First-principles data

Pb$_{4}$S$_{2}$TeSe in No. 6 was studied in hybrid DFT (HSE06), where its calculated smallest direct gap equals 1.062 eV.
Within RPBE, SnSi5Ge5C in Pm is found to have a density of states within about 0.4 eV of the Fermi level of 0.114 states/eV per atom.
Within rev-vdW-DF2, W$_{2}$MoGe$_{2}$Si$_{4}$ in No. 8 (-3% uniaxial strain along [010]) is found to have a density of states within about 0.2 eV of the Fermi level of 0.177 states/eV per atom.
cubic NiCr$_{2}$O$_{4}$ (+1.5% biaxial strain in the (001) plane) was studied in MACE-MPA-0 (machine-learned potential), where its volume equals 10.8 Å³/atom. Experimentally, unstrained NiCr2O4 (Fd-3m) has a volume of 10.24 Å³/atom (302 K, diffraction).
HfPtSi in F-43m was studied in LAK, where its elastic constant C44 equals 89.02 GPa, its Poisson's ratio (Hill average) equals 0.309, its longitudinal speed of sound in a polycrystal equals 4.760 km/s, its transverse speed of sound in a polycrystal equals 2.502 km/s and its elastic Debye temperature equals 312.7 K.
Within MEAM (force field), Cu in Fm-3m is found to have a bulk modulus of 142 GPa. As measured, it has a bulk modulus of 137 GPa (300 K).
Within DFT (PBEsol), MoCo$_{2}$Al in No. 123 (on the lattice of TiCo2Al) is found to have a mean distance to the nearest neighbour of 2.495 Å and a mean distance from the Mo site to its 8 nearest neighbours of 2.495 Å.
ScCuTe$_{2}$ in No. 156 (+2% uniaxial strain along [11-20]) was studied in PET-OMat-S+D3(BJ) (machine-learned potential), where its lowest optical phonon at the zone centre (negative if imaginary) equals 69.07 cm⁻¹.
Within DFT (LDA), CoPd$_{3}$Ni$_{2}$Si$_{3}$ in No. 119 (at 6 GPa) is found to have a calculated band gap of 0.00 eV.
Ga$_{2}$Al$_{2}$AsSb$_{3}$ in No. 160 was studied in DFT (r2SCAN) (remark: without LO-TO splitting), where its highest zone-center phonon frequency equals 336 cm-1.
Mg$_{3}$Y$_{2}$P$_{4}$ in No. 215 was studied in DFT (PBE), where its hole mass (harmonic mean over directions) equals 0.571 m_e.
Ag$_{5}$CuSn$_{2}$ in No. 25 (-1.2% uniaxial strain along [100]) was studied in PET-MAD-S 1.6 (machine-learned potential), where its energy relative to the unstrained cell equals 0.617 meV/atom and its uniaxial stress, positive in tension equals -0.903 GPa.
BaMn$_{2}$Bi$_{2}$ in No. 139 (+3.6% biaxial strain in the (100) plane) was studied in DFT (r2SCAN), where its largest spin moment on one atom equals 4.163 μB. Experimentally, BaMn2Bi2 (I4/mmm) has an ordered moment of 3.83 μB (for Mn, at 4 K, by neutron diffraction, on a single crystal).
CaPbHf$_{2}$O$_{6}$ in No. 38 was studied in MACE-MPA-0 (machine-learned potential), where its formation energy equals -3.10 eV/atom.
Within DFT (PBEsol), zinc blende ZrC in No. 216 is found to have a density of 5.337 g/cm³, a mean distance to the nearest neighbour of 2.185 Å, a lattice constant a of 5.046 Å and a mean distance from the Zr site to its 4 nearest neighbours of 2.185 Å. Measurements on ZrC (cubic, Fm-3m) find a density of 6.56 g/cm³ (theoretical).
Within PET-OMat-S+D3(BJ) (machine-learned potential), InGaS2 in P63mc is found to have an elastic constant C44 of 8.23 GPa and a Poisson's ratio (Hill average) of 0.282.
Within DFT (PBEsol), an ultrathin sheet of Sb$_{4}$S$_{3}$SeTe$_{2}$ (+1.2% uniaxial strain in its plane, at right angles to a shortest lattice vector) (remark: doubtful) is found to have an ionization energy of 5.19 eV.
Within PET-MAD-S 1.6+D3(BJ) (machine-learned potential), TlGa3AlSb5 in R3m (remark: without LO-TO splitting) is found to have a highest zone-center phonon frequency of 320 cm-1.
ordered Ge$_{0.4}$Si$_{0.6}$ in No. 12 (+2% biaxial strain in the (001) plane) was studied in DFT (r2SCAN), where its lattice constant a equals 13.21 Å, its lattice constant b equals 3.989 Å, its lattice constant c equals 9.562 Å, its density equals 3.516 g/cm³, its mean distance to the nearest neighbour equals 2.390 Å and its shortest distance from Si to its first shell of neighbours equals 2.364 Å.
Ga$_{3}$Al$_{3}$As$_{5}$P in No. 156 was studied in PET-OMat-S (machine-learned potential), where its volume equals 23.2 Å³/atom.
Al$_{4}$TeSe$_{2}$S in No. 156 was studied in SevenNet-l3i5+D3(BJ) (machine-learned potential), where its lowest optical phonon at the zone centre (negative if imaginary) equals 19.32 cm⁻¹.
Within DFT (PBEsol), HfTi5N6 in P2/m is found to have a density of states within about 0.4 eV of the Fermi level of 0.392 states/eV per atom.
Mn3VTaO9 in P21 was studied in PBE+U, where its largest spin moment on one atom equals 4.420 μB.
Within DFT (PBEsol), LaScHf$_{2}$O$_{7}$ in No. 5 is found to have a volume of 15.5 Å³/atom.
TiCoGe in No. 189 (+1.5% biaxial strain in the (0001) plane) was studied in DFT (PBE), where its calculated band gap equals 0.00 eV.
Within DFT (PBE), Fe$_{6}$CoPt in No. 123 (-1.2% uniaxial strain along [110]) is found to have a net magnetic moment of 2.29 μB/atom.
Ca$_{4}$AsBiO in No. 107 was studied in MACE-MPA-0 (machine-learned potential), where its lowest optical phonon at the zone centre (negative if imaginary) equals 67.06 cm⁻¹.
An ultrathin sheet of VOCl was studied in hybrid DFT (HSE06), where its largest spin moment on one atom equals 1.880 μB.
BaSrZr$_{2}$O$_{6}$ in No. 123 (at 6 GPa) was studied in DFT (LDA), where its change in volume equals -3.137 %.
In$_{4}$Te$_{5}$O in No. 8 was studied in SevenNet-l3i5+D3(BJ) (machine-learned potential), where its volume equals 33.5 Å³/atom.
BiTaO$_{4}$ in No. 141 was studied in DFT (PBE) (remark: doubtful: it includes the strain energy of another functional's geometry), where its energy relative to the Cmmm structure equals -21.76 meV/atom.
Within DFT (r2SCAN), Cd2SeTe in P4/mmm is found to have a volume of 25.7 Å³/atom.